DFT results

When macedonite (lead titanate) (+1.6% [110] uniaxial strain, lateral dimensions fixed) is calculated with PET-OMat-S+D3(BJ) (machine-learned potential) (remark: without LO-TO splitting), the maximum zone-center phonon frequency (no LO-TO splitting) is 678 1/cm. As measured, unstrained PbTiO3 (tetragonal perovskite, P4mm) has a highest zone-centre phonon of 626.8 cm⁻¹ (ceramic, 300 K, unpolarised Raman).
We ran LDA on wurtzite indium antimonide (remark: without LO-TO splitting) and found that its maximum zone-center phonon frequency (no LO-TO splitting) is 182 1/cm. In the lab, InSb (F-43m) shows a highest zone-centre phonon of 179.5 cm⁻¹ (300 K, THz-TDS and far-FTIR reflectivity).
When tetragonal intermetallic MnCo2Ni (space group P4mm) is calculated with PBE, the enthalpy of formation is 0.05 eV atom⁻¹.
We ran PBEsol on zinc-blende ZnS ((001) plane strained biaxially by +2.4%) and found that its density is 4.134 g/cc, its mean distance to the closest neighbouring atom is 2.335 Å, its d_min(S–first shell) is 2.335 Å, its longest S–neighbour distance in the first coordination sphere is 2.335 Å and its strain along the (001) plane normal is -2.980 %. Experiment gives unstrained ZnS (β, F-43m) a density of 4.09 g/cm³ (300 K).
When triclinic CuGa2Al3O8 (copper gallium aluminum oxide) (space group P1) is calculated with BLYP, the average electron effective mass is 0.59 m₀.
When hexagonal germanium carbide (space group P63/mmc) is calculated with PBE+D3(BJ), the calculated E_g is 0.97 eV.
We ran PET-OMAD-S+D3(BJ) (machine-learned potential) on monoclinic Cd6SSe5 (space group Cm) and found that its enthalpy of formation is -0.51 eV atom⁻¹.
We ran PBEsol on rhombohedral CdZn2Al2O6 (cadmium zinc aluminum oxide) (space group R3m) and found that its reciprocal of the direction-averaged inverse hole effective mass is 1.147 m₀.
We ran PBE on monoclinic GaAlO3 (gallium aluminum oxide) (space group Cm) ((001) plane strained biaxially by -1.6%) and found that its longest Ga–neighbour distance in the first coordination sphere is 2.089 Å and its strain along the (001) plane normal is 0.934 %.
We ran MEAM (force field) on L10 CoNi and found that its ΔE vs. R-3m order is 7.601 meV atom⁻¹.
We ran BKS (force field) on hexagonal silica (space group P6222) ((10-10) plane strained biaxially by +1%) and found that its strain energy is 1.998 meV atom⁻¹ and its average in-plane stress (σ_xx + σ_yy)/2 (tensile > 0) is 2.286 GPa.
When orthorhombic ReMo3S8 (rhenium molybdenum sulfide) (space group Imm2) is calculated with LDA, the density of states within about 0.4 eV of the Fermi energy is 0.233 states/eV per atom.
We ran TPSS on orthorhombic Hf2TiNbN4 (hafnium titanium niobium nitride) (space group Imma) (Imma ordered phase, 62% dissimilar pairs) and found that its density of states within about 0.4 eV of the Fermi energy is 0.397 states/eV per atom.
When phenacite-type germanium nitride (-2% axial strain in the [0001] direction) is calculated with PBE, the average electron effective mass is 0.24 m₀.
We ran PBEsol0 on Ga2AlBAs4 (space group Pm) (+1.5% uniaxial strain along [100], other dimensions held) and found that its calculated E_g is 1.79 eV.
We ran r²SCAN+D3(BJ)-ATM on monoclinic Sc2GaAlO6 (scandium gallium aluminum oxide) (space group Cm) (-2% axial strain in the [010] direction) and found that its strain energy is 4.277 meV atom⁻¹ and its uniaxial stress (+ tensile, − compressive) is -6.369 GPa.